Simulation summary

Compound	Symmetry	System	Method	Result	expt.
Rh₃Cu₂Al₄ intermetallic	I4/mmm, no. 139	(001) surface plane	DFT-r2SCAN	surface energy 1.95 J m-2	-
Mo2N3	Cmcm	(131) surface	DFT-PBEsol	workfunction 4.99 eV	-
K2BaGa4Si8Te24	P422	-	r2SCAN+rVV10	E_f -0.36 eV/atom	-
Ba₃Si₄Se	Pnma, no. 62	-	DFT-HSE06	theoretical electronic band gap 1.90 eV	-
SrBON	R3c	gap: HSE06, wavelength: 589, thickness: 500	DFT-r2SCAN	theoretical Kane energy at the minimum direct band gap 0.08 eV	-
RuGa2	Fddd	-	DFT-HSE06	E_f -0.56 eV/atom	formation enthalpy = -123 kJ/mol, or -0.425 eV per atom (give or take 0.017, by direct synthesis calorimetry)
La₅Ni₂PtGa₂Si₃BrF	P3m1, no. 156	-	r2SCAN+rVV10	V/N 21.9 A^3/atom	-
MgZn4Al6TiO16	R-3m	-	evGW0	theoretical electronic band gap 6.25 eV	-
MnSn intermetallic	P6/mmm, no. 191	(0001) surface plane, slab: large	DFT-r2SCAN	Ead of H using r²SCAN -0.43 eV; CO adsorption energy (r2SCAN) -1.30 eV; atomic hydrogen adsorption energy minus CO adsorption energy from the r²SCAN meta-GGA 0.87 eV	-
Ta₁₉O₂₀ (tantalum oxide)	I4₁/amd, no. 141	-	DFT-r2SCAN	V/N 12.4 A^3/atom	-
Mn₄AlSi₃N₈	P1, no. 1	-	DFT-r2SCAN	bulk modulus K 186 GPa	-
Li5Ta6Se12	P-31m	-	DFT-r2SCAN	shear modulus G 48 GPa; tensile modulus 116 GPa	-
Zn₇AlOF₁₅	Pmm2, no. 25	-	r2SCAN+rVV10	shear modulus G 38 GPa; tensile modulus 103 GPa	-
Zr₂CN	P4/nmm, no. 129	-	DFT-r2SCAN	E_f -1.51 eV/atom	-
CuSeO₄	Pnma, no. 62	-	r2SCAN+U+rVV10	maximum on-site magnetic moment 0.75 μB; saturation magnetic polarisation Js 0.00 T; FM stabilisation energy against the most favourable competing order -7 meV per magnetic atom	ordered moment = 0.9 μB (for Cu, give or take 0.1, at 7.2 K, by neutron diffraction, on a powder)
MnTaO₂N	Cc, no. 9	-	r2SCAN+rVV10	V/N 11.4 A^3/atom	-